Simulation summary

Formula & Symmetry & Case & observed & Theory & Volume [Å³/atom] \\
\hline
C6At6 & P2_1/c & - & - & HSE06+D3(BJ) & 25.2 \\
IrGe & P6_3/mmc & - & IrGe (Pnma): volume 15.37 Å³/atom (diffraction) & HSEsol & 15.7 \\
C3H5NTe2 & P-1 & - & - & r2SCAN+D3(BJ) & 15.1 \\
ordered Sn0.4Si0.2Ge0.4 & R3m & (0001) biaxial strain, ε = +2.4% & - & revTPSS & 28.0 \\